First-principles data

NbMo2S3Se3 (Cm)
functional: PBE+D3(BJ)
volume: 18.6 Å³/atom

MgZn₄O₅ (Imm2)
functional: PBEsol
volume: 11.8 Å³/atom

In₃AlPSb₃ (Amm2)
functional: PBEsol
volume: 30.9 Å³/atom

fcc cobalt metal
functional: MACE-MPA-0 (machine-learned potential)
volume: 10.9 Å³/atom
experimental value: volume = 11.17 Å³/atom (diffraction)

K₂WBrCl₅ (I4mm)
functional: r2SCAN
volume: 26.9 Å³/atom

Bi₅Si₃ (Pm-3m)
functional: PET-OMat-S (machine-learned potential)
volume: 28.2 Å³/atom

calcium magnesium silicide (P-6m2)
functional: PET-MAD-S 1.6 (machine-learned potential)
remark: doubtful: it relaxed to a cell whose proportions differ from the given one's by over 8%
volume: 24.5 Å³/atom
experimental value: CaMgSi (Pnma): volume = 22.93 Å³/atom (296 K, diffraction)

Pb4SnS2Te3 (R-3m)
functional: PBEsol
volume: 29.6 Å³/atom